Simulation summary

MgTiSb2O8 (Immm) was studied in r2SCAN meta-GGA, where its shear modulus μ equals 106 GPa and its modulus of elasticity equals 269 GPa.

Within r²SCAN+rVV10, Cu2TiSe3 (Pmmn) is found to have a shear modulus μ of 18 GPa and a modulus of elasticity of 45 GPa.

LaY2Pt3Sb3 (P3m1) was studied in r2SCAN meta-GGA, where its shear modulus μ equals 45 GPa and its modulus of elasticity equals 117 GPa.

Within r²SCAN+rVV10, AlSbAs2 (Pnma) is found to have a shear modulus μ of 34 GPa and a modulus of elasticity of 81 GPa.

Within r²SCAN+rVV10, Ag4CuI5 (I-4) is found to have a shear modulus μ of 5 GPa and a modulus of elasticity of 15 GPa.

Within r²SCAN+U, Fe2O(PO4) (C2/c) is found to have a shear modulus μ of 69 GPa and a modulus of elasticity of 183 GPa.

Within r²SCAN+rVV10, AlCH (P4/nmm) is found to have a shear modulus μ of 37 GPa and a modulus of elasticity of 89 GPa.

Zr8ON6 (Fm-3m) was studied in r2SCAN meta-GGA, where its shear modulus μ equals 116 GPa and its modulus of elasticity equals 299 GPa.

Within r²SCAN+rVV10, CsInO2 (I-42d) is found to have a shear modulus μ of 18 GPa and a modulus of elasticity of 49 GPa.

chromium tantalate (P2/m) was studied in r²SCAN+U, where its shear modulus μ equals 67 GPa and its modulus of elasticity equals 176 GPa. As measured, CrTaO4 (alloy, P42/mnm) has a shear modulus of 107 GPa and a Young's modulus of 268 GPa.

Cs2PdSe16 (P-4b2) was studied in r²SCAN+rVV10, where its shear modulus μ equals 10 GPa and its modulus of elasticity equals 25 GPa.

Bi2P3N7 (P-421m) was studied in r2SCAN meta-GGA, where its shear modulus μ equals 98 GPa and its modulus of elasticity equals 239 GPa.

Within r2SCAN meta-GGA, Li3GeSb3Te7 (P3m1) is found to have a shear modulus μ of 9 GPa and a modulus of elasticity of 25 GPa.

Zn3FeB6O13 (Cm) was studied in r²SCAN+U, where its shear modulus μ equals 90 GPa and its modulus of elasticity equals 235 GPa.

Within r2SCAN meta-GGA, CrN (P-6m2) is found to have a shear modulus μ of 193 GPa and a modulus of elasticity of 452 GPa. Experiment gives CrN (B1-NaCl, Fm-3m) a Young's modulus of 400 GPa.

NaPbMgInSe4 (Imma) was studied in r2SCAN meta-GGA, where its shear modulus μ equals 30 GPa and its modulus of elasticity equals 77 GPa.

Within r²SCAN+rVV10, Sn13Te10S3 (R3) is found to have a shear modulus μ of 21 GPa and a modulus of elasticity of 51 GPa.

BaNb2O4 (Pmmn) was studied in r²SCAN+rVV10, where its shear modulus μ equals 67 GPa and its modulus of elasticity equals 177 GPa.

Within r2SCAN meta-GGA, CdZn2Ge3As2P4 (I-42d) is found to have a shear modulus μ of 45 GPa and a modulus of elasticity of 113 GPa.

Within r²SCAN+rVV10, Li2Mg3Ge2Te6 (R-3m) is found to have a shear modulus μ of 23 GPa and a modulus of elasticity of 59 GPa.

Sc20Zr7N26 (R-3m) was studied in r2SCAN meta-GGA, where its shear modulus μ equals 167 GPa and its modulus of elasticity equals 400 GPa.

Within r2SCAN meta-GGA, Co2NiPt (Cmcm) is found to have a shear modulus μ of 82 GPa and a modulus of elasticity of 220 GPa.

Within r2SCAN meta-GGA, Ni7Pd (Fm-3m) is found to have a shear modulus μ of 94 GPa and a modulus of elasticity of 243 GPa.

Within r2SCAN meta-GGA, HfVP (Pnma) is found to have a shear modulus μ of 122 GPa and a modulus of elasticity of 303 GPa.

LiNdO2 (P21/c) was studied in r²SCAN+rVV10, where its shear modulus μ equals 64 GPa and its modulus of elasticity equals 162 GPa.

LiNi4O5 (C2/m) was studied in r²SCAN+U, where its shear modulus μ equals 99 GPa and its modulus of elasticity equals 252 GPa.

Within r2SCAN meta-GGA, Ca2AuP (Fm-3m) is found to have a shear modulus μ of 33 GPa and a modulus of elasticity of 84 GPa.

Within r2SCAN meta-GGA, Hf3TaC4 (Pm-3m) is found to have a shear modulus μ of 215 GPa and a modulus of elasticity of 510 GPa.

disilicon dinitride oxide (Aea2) was studied in r2SCAN meta-GGA, where its shear modulus μ equals 106 GPa and its modulus of elasticity equals 266 GPa. Experiment gives Si2ON2 (Cmc21) a shear modulus of 100 GPa (ceramic, extrapolated to zero porosity, MgO additive, ultrasonic phase comparison) and a Young's modulus of 230 GPa (ceramic, extrapolated to zero porosity, MgO additive, ultrasonic phase comparison).

PtSnO3 (R-3) was studied in r²SCAN+rVV10, where its shear modulus μ equals 23 GPa and its modulus of elasticity equals 59 GPa.

Within r²SCAN+U, FeAl2(PO4)3 (P-1) is found to have a shear modulus μ of 69 GPa and a modulus of elasticity of 176 GPa.

BiSb3 (P21/m) was studied in r2SCAN meta-GGA, where its shear modulus μ equals 19 GPa and its modulus of elasticity equals 47 GPa.